DFT results

Task: estimate the HSE12s result for a (010) surface slab of Cu3GeO4 (about 11 Å thick, orientation given in the ordered crystal's axes, with sulfur in place of the outermost oxygen) (remark: doubtful: this k-mesh is coarse for a metal).
Answer: work function 5.80 eV

Task: estimate the r2SCAN+rVV10 result for lead-site bromine (site 2 of 2) in Pb3O4 in Pbam, orthorhombic (on 1 of 12 sublattice sites).
Answer: net spin moment of the cell 0.995 μB and largest spin moment on one atom 0.178 μB

Task: estimate the HSE06 result for VMoF6(10-10) surface in R-3, rhombohedral (7.4 Å thick film).
Answer: ionization energy 7.57 eV

Q: What does SevenNet-0 (machine-learned potential) give for Cd substituting for Al (site 6 of 7) in InAl7P2As6 in Pm (1 in 14)?
A: The substitution energy is 0.94 eV.

Q: What does r2SCAN give for Mg2Zn5STe6 in R3m?
A: The lattice constant a is 4.317 Å and the lattice constant c is 74.36 Å.

Q: What does r2SCAN give for tin-site tantalum (site 1 of 2) in Ca2Sn3O8 in C2/m, monoclinic (on 1 of 6 sublattice sites)?
A: The substitution energy is -2.48 eV.

Task: estimate the MACE-MPA-0 (machine-learned potential) result for Ge3Si2C in I-4m2, tetragonal.
Answer: shear modulus (Hill average) 39.47 GPa, Young's modulus (Hill average) 104.5 GPa, elastic constant C11 137.2 GPa, elastic constant C12 55.71 GPa, elastic constant C13 91.98 GPa and elastic constant C33 162.8 GPa

Task: estimate the r2SCAN+SOC result for Zr4Ag3(100) surface in I4/mmm, tetragonal (6.7 Å thick film).
Answer: density of states within about 0.2 eV of the Fermi level 0.984 states/eV per atom

Task: estimate the PET-MAD-S 1.6 (machine-learned potential) result for Mg4CdTe5 in R3m, rhombohedral.
Answer: volume 34.0 Å³/atom

Task: estimate the r2SCAN result for iodine-site tellurium (site 1 of 2) in BaSrTl2I6 in R3, rhombohedral (with 8.33% tellurium).
Answer: lattice constant a 8.676 Å, lattice constant c 22.95 Å, mean distance from the doped site to its 4 nearest neighbours 3.331 Å and change in volume per atom -1.606 %

Task: estimate the r2SCAN+SOC result for a freestanding sheet of HfZr2Se3Te3 in Cm, monoclinic (1 monolayer).
Answer: density of states within about 0.2 eV of the Fermi level 0.183 states/eV per atom

Q: What does PBEsol give for Ca4GeTe4S in I4, tetragonal?
A: The volume is 29.0 Å³/atom.

Q: What does LDA give for a neutral fluorine-site vacancy (4-fold site) in Li2BF5 in I41/amd, tetragonal (supercell size: 32 atoms)?
A: The net spin moment of the cell is 1 μB and the largest spin moment on one atom is 0.031 μB.

Q: What does r2SCAN give for TiV5(110) surface in C2/m, monoclinic (7.3 Å thick film)?
A: The mean distance to the nearest neighbour is 2.394 Å, the distance between the film's outermost nuclei is 5.690 Å and the shortest distance between two atoms is 2.315 Å.

Task: estimate the r2SCAN result for PtNi2(010) surface in C2/m, monoclinic (5.5 Å thick film).
Answer: surface energy 2.33 J/m2

Task: estimate the PET-MAD-S 1.6 (machine-learned potential) result for BaCuBi in P-6m2, hexagonal.
Answer: energy of formation -0.70 eV/atom

Task: estimate the SOGGA result for beryllium-site gallium in Be3ZnTe4 in P-43m, cubic (on 1 of 12 sublattice sites).
Answer: net spin moment of the cell 0.925 μB and largest spin moment on one atom 0.206 μB

Q: What does BEEF-vdW give for PtAg5 in P-62m, hexagonal (remark: doubtful: it includes the strain energy of another functional's geometry)?
A: The energy of formation is 0.02 eV/atom.

Task: estimate the r2SCAN result for Ge8SnSi in Cm, monoclinic (remark: doubtful).
Answer: mean electron mass 0.13 m_e

Task: estimate the AM05 result for a neutral Cu vacancy in Ca2MgCu2 in P-3m1 (30-atom cell, from the pure elements) (remark: doubtful: it includes the strain energy of another functional's geometry).
Answer: defect formation energy 0.04 eV

Task: estimate the HSE12s result for the (010) surface of Ba2SrAl2As4 in C2/m (4.2 Å film).
Answer: ionization energy 3.72 eV

Task: estimate the r2SCAN result for Au2CuSn4(001) surface in C2/m, monoclinic (17.6 Å thick film).
Answer: surface energy 0.57 J/m2

Q: What does PBEsol give for a (10-10) surface slab of Sc2FeCo3 (about 8 Å thick, orientation given in the ordered crystal's axes, with niobium in place of the outermost scandium)?
A: The net moment is 0.41 μB/atom.

Task: estimate the HSE06 result for Cs4CrSe4 in I-42m, tetragonal.
Answer: energy of formation -1.06 eV/atom

Q: What does PET-MAD-S 1.6 (machine-learned potential) give for Ti2Co in I4/mcm?
A: The volume is 14.5 Å³/atom.
In experiments on Ti2Co (Fd-3m), the volume is 12.70 Å³/atom (diffraction).

Task: estimate the optB88-vdW result for LaPtPdIn(11-20) surface in P-6m2, hexagonal (9.2 Å thick film).
Answer: density of states within about 0.2 eV of the Fermi level 0.603 states/eV per atom

Task: estimate the r2SCAN result for the (100) surface of Y2RuF2 in I4/mmm (7.0 Å film).
Answer: density of states within about 0.2 eV of the Fermi level 0.166 states/eV per atom

Task: estimate the HSE06 result for Al5PNAsSb2 in Cm, monoclinic.
Answer: calculated band gap 0.00 eV

Task: estimate the MACE-MPA-0 (machine-learned potential) result for BaCaAu2As2 in P-3m1, trigonal.
Answer: bulk modulus 50 GPa

Q: What does r2SCAN give for a neutral lanthanum-site vacancy (next to 6 Te) in La4PoTe3 in Pm-3m, cubic (supercell size: 32 atoms)?
A: The density of states within about 0.4 eV of the Fermi level is 0.654 states/eV per atom.

Task: estimate the PET-MAD-S 1.6 (machine-learned potential) result for BaMgCdPAs in Cmc21, orthorhombic.
Answer: bulk modulus 50 GPa

Q: What does r2SCAN+SOC give for YGa5Al in P4/mmm, tetragonal (remark: doubtful: it includes the strain energy of another functional's geometry)?
A: The energy of formation is -0.25 eV/atom.